First-principles data

ordered Mg$_{0.25}$Zn$_{0.75}$O (space group P$\bar{4}$3m) by PBE0@PBE → calculated band gap 3.85 eV; vs experiment: Mg0.25Zn0.75O (alloy, P63mc): band gap 3.83 eV (film, optical absorption)
Zr2O2STe (space group P21), (100) surface, 11.6 Å film by LDA → calculated band gap 0.94 eV
rutile GeO$_{2}$ (space group P4$_{2}$/mnm) by SCAN (remark: doubtful: it includes the strain energy of another functional's geometry) → formation energy from the elements -1.85 eV atom⁻¹; vs experiment: formation enthalpy -580.2 kJ/mol (crII, 298.15 K)
Rb$_{2}$KCrF$_{6}$ (space group Fm$\bar{3}$m) by PBEsol+U → maximum atom-resolved spin moment 2.462 μ_B
AgBiPCl (space group R3m) by r2SCAN+D3(BJ) → unit-cell edge length a 3.906 Å, cell length c 21.20 Å, theoretical density 6.814 g/cm3, average nearest-neighbor distance 2.714 Å, mean layer spacing 7.067 Å
antifluorite Be2B (space group Fm-3m), (111) surface, 13.2 Å film by PBE → average nearest-neighbor distance 1.962 Å, slab thickness d between the centres of the outermost atoms 11.53 Å, shortest nearest-neighbor distance 1.929 Å
HfWCo2Si2 (space group Pmc21) by AM05 (remark: doubtful: it includes the strain energy of another functional's geometry) → formation energy from the elements -0.74 eV atom⁻¹
In$_{4}$AsP$_{2}$Sb (space group P$\bar{4}$2m) by LDA → ΔH$_{mix}$ relative to In$_{4}$P$_{3}$Sb (P$\bar{4}$3m) and In$_{4}$As$_{3}$Sb (P$\bar{4}$3m) 1.954 meV atom⁻¹, G$_{VRH}$ 27.53 GPa, Young's modulus (Voigt–Reuss–Hill average) 71.64 GPa, Γ-point frequency of the computational cell's topmost phonon branch 301.8 1/cm, Poisson's ratio (Hill) 0.301, Vickers hardness H$_{V}$ from an empirical formula 4.156 GPa
CdHgZnTe$_{3}$ (space group P3m1) by PBE+D3(BJ) (remark: doubtful: it includes the strain energy of another functional's geometry) → formation energy from the elements -0.26 eV atom⁻¹
Zr3SnS8 (space group P-3m1), sheet, 1 layer by PBE+D3(BJ) → energy of cleavage 0.38 J m-2
RuNiAl3 (space group I4mm), (110) surface, 6.5 Å film by r2SCAN (remark: doubtful: it includes the strain energy of another functional's geometry) → E$_{surf}$ 1.75 J m-2
MgSiO$_{3}$ (space group C2/m) by MACE-MPA-0+D3(BJ) (machine-learned potential) → G$_{VRH}$ 66.43 GPa, Young's modulus (Voigt–Reuss–Hill average) 177.7 GPa, Poisson's ratio (Hill) 0.337, longitudinal wave velocity of the polycrystalline aggregate 8.648 km/s, isotropic aggregate V$_{S}$ 4.285 km/s, Debye temperature from elastic constants 683.0 K; vs experiment: MgSiO3 (Pbca): Poisson's ratio 0.215 (295 K, Voigt-Reuss-Hill average of measured elastic constants); MgSiO3 (bridgmanite (perovskite)): shear modulus 175 GPa (polycrystal, 298 K, Brillouin scattering); MgSiO3 (enstatite, Pbca): Debye temperature 734 K (298 K, from elastic constants); MgSiO3 (perovskite, Pnma): longitudinal speed of sound 10.94 km/s (298 K), transverse speed of sound 6.58 km/s (298 K); MgSiO3 (phase not stated): Young's modulus 90 GPa (ceramic)
TiSeS (space group P$\bar{3}$m1), neutral titanium vacancy (VTi) (next to 6 Se), 24-atom cell by PBEsol → DOS within ~0.4 eV of E$_{F}$ 0.460 states/eV per atom
ordered Zr$_{0.5}$Ti$_{0.5}$Cu (space group Cm) by r2SCAN → DOS within ~0.4 eV of E$_{F}$ 0.958 states/eV per atom
wurtzite SiC (11$\bar{2}$0), 9.2 Å film, hydrogen-capped by BLYP+D3 (remark: doubtful: it includes the strain energy of another functional's geometry) → surface formation energy with respect to the bulk and H$_{2}$ molecules -0.019 J m-2
GaAl4Sb5 (space group R3m), (11-20) surface, 6.6 Å film by LDA → CBM depth below vacuum 4.83 eV